Simulation summary

## B2 MgAg, at 5 GPa
DFT (LDA) results
theoretical E$_{gap}$: 0.00 eV
experimental value: MgAg (Pm-3m) at ambient pressure: band gap = 0 eV (metallic, no gap)

## ordered LiBr$_{0.25}$Cl$_{0.75}$ (Pm-3m)
GW (G0W0@PBE) results
theoretical E$_{gap}$: 8.51 eV

## gallium aluminum arsenide (GaAl$_{2}$As$_{3}$) (P3m1)
DFT-PBE results
theoretical E$_{gap}$: 0.95 eV

## AlBP$_{2}$ (R3m)
DFT-PBEsol results
theoretical E$_{gap}$: 0.36 eV

## Nb-Mo compound NbMo (Cmme)
TPSS results
theoretical E$_{gap}$: 0.00 eV

## ordered BeSe$_{0.5}$S$_{0.5}$ (P-4m2), (3+3) SL
HSE06@PBE results
theoretical E$_{gap}$: 3.44 eV

## BaScGeH (P-6m2)
r²SCAN0 results
remark: doubtful
theoretical E$_{gap}$: 1.01 eV

## 2H-SnS$_{2}$ (P-3m1), -1% isotropic strain within the (0001) plane
DFT (LDA) results
theoretical E$_{gap}$: 0.98 eV
experimental value: SnS2 (P-3m1): band gap = 2.1 eV (n-type)

## ZnTe (F-43m), at 4 GPa
PW91 results
theoretical E$_{gap}$: 1.61 eV
experimental value: ZnTe (F-43m) at ambient pressure: band gap = 2.26 eV (298 K)

## H$_{2}$CdO$_{2}$ (P-3m1), (0001) in-plane biaxial strain of +2%, no out-of-plane cell relaxation
PBE+D3(BJ) results
theoretical E$_{gap}$: 1.65 eV
experimental value: H2CdO2 (P-3m1): band gap = 4.45 eV (nanostructure, 40 nm, optical absorption)

## antiperovskite Sc$_{3}$BIn (Pm-3m)
DFT (LDA) results
theoretical E$_{gap}$: 0.00 eV

## cubic ZnS, at 3 GPa
r²SCAN+D3(BJ) results
theoretical E$_{gap}$: 2.97 eV
experimental value: ZnS (zinc blende, F-43m) at ambient pressure: band gap = 3.68 eV (direct, bulk)

## Ru-Pt-Ag-Ga compound RuPtAgGa (F-43m)
rVV10 results
theoretical E$_{gap}$: 0.00 eV

## TiNiSi (F-43m)
GW (G0W0@PBE) results
theoretical E$_{gap}$: 1.16 eV

## lutetium indium oxide (LuInO$_{3}$) (R-3c)
DFT (r2SCAN) results
theoretical E$_{gap}$: 1.91 eV

## beta-cristobalite SiO$_{2}$ (I-42d), uniaxially strained by +1% along [001]
DFT-PBE results
theoretical E$_{gap}$: 6.61 eV
experimental value: unstrained SiO2 (amorphous): band gap = 8.8 eV (photoconductivity threshold taken as the gap)

## SrGaSiH (P3m1)
DFT-PBE results
theoretical E$_{gap}$: 0.45 eV

## Li-Pt-Al compound Li$_{2}$PtAl (F-43m)
DFT (LDA) results
theoretical E$_{gap}$: 0.00 eV

## TiMoSi (P3m1)
DFT (r2SCAN) results
theoretical E$_{gap}$: 0.00 eV

## Li-Ba-Bi compound LiBaBi (P6$_{3}$/mmc), at the lattice parameters of LiBaSb
GW (G0W0@PBE) results
theoretical E$_{gap}$: 0.85 eV

## delafossite CuInO2 (R-3m)
DFT-PBE results
theoretical E$_{gap}$: 0.24 eV

## Al$_{3}$Sb$_{2}$As (I-4m2)
PBEsol+D3(BJ) results
theoretical E$_{gap}$: 0.94 eV

## antifluorite K$_{2}$Te, -1% isotropic strain within the (001) plane
hybrid DFT (HSE06) results
theoretical E$_{gap}$: 2.92 eV

## Nb$_{2}$CGa MAX phase
DFT-PBEsol results
theoretical E$_{gap}$: 0.00 eV